Formula & Symmetry & Case & expt. & Method & Remark & Result \\
\hline
SnGe$_3$C$_4$ & C2/m & - & - & PW91 & doubtful: it includes the strain energy of another functional's geometry & formation energy 0.6 eV per atom \\
In$_2$Ru$_3$Mn$_3$C$_2$ & P4mm & +2.4% [001]/[110] shear strain & - & PBEsol & - & density of states within about 0.2 eV of the Fermi level 0.650 states/eV per atom; spin polarisation near the Fermi level -20.76 %; largest spin moment on one atom 2.539 μB; energy relative to the unstrained cell 2.113 meV/atom; shear stress 2.232 GPa \\
Ti$_3$ZrO$_8$ & Cmmm & (010) in-plane biaxial strain of -2.4%, no out-of-plane cell relaxation & - & GFN1-xTB (tight binding) & - & theoretical band gap 1.6 eV \\
m-lithium zirconate & - & - & - & PBE & - & volume 10 Å³ per atom \\
In$_6$IrSi$_2$O$_8$ & Fm$\bar{3}$m & (001) in-plane biaxial strain of -3.6%, no out-of-plane cell relaxation & - & PBE & - & mean distance to the nearest neighbour 1.951 Å; shortest distance from In to its first shell of neighbours 2.323 Å; longest distance from In to its first shell of neighbours 2.504 Å \\
Sn$_2$Zr$_2$SSe$_7$ & Cm & - & - & PBE+D3(BJ) & - & volume 25 Å³ per atom \\
Ni$_2$Pt$_2$GeSi$_3$ & Pm & biaxially strained by -0.8% in the (001) plane & - & PBEsol & - & density of states within about 0.2 eV of the Fermi level 0.328 states/eV per atom; energy relative to the unstrained cell 1.609 meV/atom; mean in-plane stress, positive in tension -2.232 GPa \\
LuFe6Ge3Si3 & P-6m2 & +0.8% uniaxial strain along [0001] & - & MS2 & - & density of states within about 0.4 eV of the Fermi level 0.509 states/eV per atom; spin polarisation near the Fermi level -27.78 %; largest spin moment on one atom 1.448 μB \\
TaWS$_4$ & P$\bar{3}$m1 & - & - & rev-vdW-DF2 & - & density of states within about 0.4 eV of the Fermi level 0.318 states/eV per atom \\
NbCoO$_4$ & Cmmm & pressurized to 10 GPa & - & PBEsol & - & density of states within about 0.2 eV of the Fermi level 0.348 states/eV per atom \\
MnSiN2 & Cm & - & - & PBE & - & net magnetic moment 0.0 μB per atom \\
Cu$_5$Co & P4/mmm & - & - & EAM (force field) & - & shear modulus (Hill average) 51.85 GPa; Young's modulus (Hill average) 137.7 GPa; elastic constant C11 230.8 GPa; elastic constant C12 61.41 GPa; elastic constant C13 113.6 GPa; elastic constant C33 161.0 GPa \\
TlAuTe$_2$ & I$\bar{4}$m2 & biaxially strained by -2.25% in the (001) plane & - & PBEsol+D4 & - & volume 27 Å³ per atom \\
LiAlMnO4 & Pnma & - & - & PBE+U & - & formation energy -2.5 eV per atom \\
GaAuS$_2$ & R$\bar{3}$m & - & - & PW91 & - & theoretical band gap 0.6 eV \\
TiSnTaS6 & - & sheet, +1.2% biaxial strain in its plane & - & PBEsol & - & density of states within about 0.2 eV of the Fermi level 0.193 states/eV per atom; energy relative to the unstrained cell 2.468 meV/atom; mean in-plane stress, positive in tension 0.982 N/m \\
CuLi$_2$AgS$_2$ & P$\bar{6}$m2 & - & - & AM05 & - & theoretical band gap 0.2 eV \\
Sn$_2$Ni$_3$Mn$_3$ & Amm2 & biaxially strained by -2.4% in the (001) plane & - & PBEsol & - & theoretical band gap 0.0 eV \\
Sb$_2$SeTe$_2$ & - & 2D form, biaxial in-plane strain ε = +3% & - & PBEsol & - & mean distance to the nearest neighbour 2.962 Å; height between the outermost atoms 7.005 Å; shortest distance from Sb to its first shell of neighbours 2.832 Å; longest distance from Sb to its first shell of neighbours 3.157 Å \\
CoCd$_3$Se$_2$S$_2$ & Amm2 & ferromagnetic & - & mBJ & - & net magnetic moment 0.4 μB per atom \\
MgZnO2 & P-6m2 & -1.5% biaxial strain in the (10-10) plane & MgZnO2 (alloy, P63mc): band gap = 4.5 eV (film) & HSE06 & - & theoretical smallest direct gap 3.794 eV \\
SnGe$_4$S$_5$ & Cm & - & - & PBEsol & - & formation energy -0.3 eV per atom \\
PbCs$_2$GeI$_6$ & Fm$\bar{3}$m & - & - & PBEsol & doubtful & mean electronic relative permittivity 8.102; long-wavelength refractive index (mean over directions) 2.846 \\
cubic RbPbI3 & Pm-3m & - & - & SevenNet-l3i5 (machine-learned potential) & - & volume 51 Å³ per atom \\